Computed values

| Formula | Symmetry | Case | Method | Remark | Result | experimental value |
|---|---|---|---|---|---|---|
| chalcopyrite-type P$_{2}$SnZn | - | - | r2SCAN0 | - | volume 22 Å³ per atom | - |
| In$_{2}$O$_{16}$Rb$_{2}$Te$_{6}$ | P$\bar{1}$ | r2SCAN-optimized structure | LAK | - | calculated band gap 3.6 eV | - |
| tongbaite (C$_{2}$Cr$_{3}$) | - | - | SCAN | - | formation energy 0.0 eV per atom | formation enthalpy = -87.8 kJ/mol, or -0.182 eV/atom (orthorhombic, 298 K) |
| Cl$_{5}$Pb$_{2}$Rb | P2$_{1}$/c | - | PBE0 | - | formation energy -1.5 eV per atom | - |
| Bi$_{7}$F$_{11}$O$_{5}$ | C2 | - | r²SCAN | - | cohesive energy 3.90 eV per atom | - |
| β-RuP4 | P-1 | - | HSE06+D3 | - | calculated band gap 1.9 eV | band gap = 0.64 eV (h, triclinic, powder, 400 to 550 K, thermal gap, twice the resistivity activation energy, resistivity vs temperature) |
| orthorhombic C$_{3}$Fe$_{7}$ | Pnma | - | r2SCAN+rVV10 | - | lattice constant a 4.487 Å; lattice constant b 6.839 Å; lattice constant c 11.786 Å | a = 4.537, b = 6.892, c = 11.913 Å (diffraction, on the paper's own axes) |
| dhcp La | P63/mmc | - | HSE06+D3 | - | lattice constant a 3.662 Å; lattice constant c 11.636 Å | a = 3.75 Å (hcp, 298 K) |
| GdAgGe | P-62m | - | LAK | - | lattice constant a 7.330 Å; lattice constant c 4.309 Å | a = 7.154, c = 4.237 Å (single crystal, single-crystal X-ray diffraction) |
| CeSn3 | Pm-3m | - | rev-vdW-DF2 | - | volume 26 Å³ per atom | volume = 26.14 Å³/atom (diffraction) |
| tetragonal CsO2 | I4/mmm | - | B3LYP | - | volume 25 Å³ per atom | volume = 24.55 Å³/atom (diffraction) |
| CdCl2-type CoCl2 | R-3m | - | r2SCAN+U+rVV10 | - | formation energy -1.1 eV per atom | formation enthalpy = -76.9 kcal/mol (298 K) |
| beryl (Al$_{2}$Be$_{3}$O$_{18}$Si$_{6}$) | - | - | HSE06+D3 | - | calculated band gap 7.3 eV | band gap = 8.9 eV (single crystal, 300 K, estimate from VUV reflection and luminescence excitation spectra) |
| rutile GeO$_{2}$ | - | - | r²SCAN | - | lattice constant a 4.411 Å; lattice constant c 2.870 Å | a = 4.407, c = 2.862 Å (diffraction) |
| BaHgSe2 | Pmc21 | - | B3LYP | - | calculated least direct gap 1.98 eV | band gap = 1.56 eV (optical diffuse reflectance spectroscopy) |
| β-MgMoO4 | C2/m | - | PBE | - | calculated band gap 3.7 eV | band gap = 4.97 eV (single crystal, optical absorption edge) |
| α-O$_{3}$Ti$_{2}$ | - | - | vdW-DF3-opt2 | - | volume 10 Å³ per atom | volume = 10.53 Å³/atom (diffraction) |
| Eu3In2P4 | Pnnm | - | r2SCANh | - | lattice constant a 6.735 Å; lattice constant b 16.067 Å; lattice constant c 4.276 Å | a = 6.699, b = 16.097, c = 4.271 Å (90 K, diffraction, on the paper's own axes) |
| α-Cr$_{2}$O$_{3}$ | - | - | B3LYP | - | electronic permittivity 5.47 | electronic permittivity = 6.5 (from n squared) |
| alpha-Mn$_{2}$O$_{4}$Si | - | - | r2SCAN0 | in its own antiferromagnetic order | magnetic moment 0.0 μB per atom | - |
| Heusler Co2TiAl | Fm-3m | - | BEEF-vdW | - | magnetic moment 0.2 μB per atom | saturation moment per atom = 0.177 μB (L2_1) |
| β-FeNaO$_{2}$ | - | - | PBE+U | - | volume 14 Å³ per atom | volume = 13.60 Å³/atom (diffraction) |
| RbPSe6 | Pca21 | - | r2SCAN+rVV10 | - | cohesive energy 2.99 eV per atom | - |
| F$_{12}$H$_{24}$N$_{6}$O$_{12}$S$_{3}$Sb$_{4}$ | P3 | - | r²SCAN | - | cohesive energy 3.75 eV per atom | - |
| chalcopyrite CuGaSe2 | I-42d | - | vdW-DF-cx | - | isotropic shear modulus 28.2 GPa; isotropic Young's modulus 74.3 GPa; isotropic Poisson's ratio 0.317; elastic constant C11 91.2 GPa; elastic constant C12 56.3 GPa; elastic constant C13 56.3 GPa | - |
| B$_{4}$Tb | P4/mbm | - | r²SCAN | - | lattice constant a 7.109 Å | a = 7.118, c = 4.029 Å (tetragonal) |
| AlB2-type B$_{2}$Ti | P6/mmm | - | optB88-vdW | - | bulk modulus 251 GPa | bulk modulus = 237 GPa |
| EuPd$_{2}$Si$_{2}$ | I4/mmm | - | HSE06+D3 | - | formation energy -0.9 eV per atom | - |
| Tb4GaSbS9 | Aea2 | - | PBE | - | volume 22 Å³ per atom | volume = 21.94 Å³/atom (293 K, diffraction) |
| 2-MnP4 | P-1 | - | revTPSS | - | formation energy -0.4 eV per atom | - |
| B$_{2}$CNi$_{2}$Tm | I4/mmm | - | revPBE | - | lattice constant a 3.513 Å; lattice constant c 10.573 Å | a = 3.487, c = 10.586 Å (295 K, neutron diffraction) |
| sulvanite Cu3NbSe4 | P-43m | - | SCAN | - | lattice constant a 5.632 Å | a = 5.638 Å (X-ray diffraction) |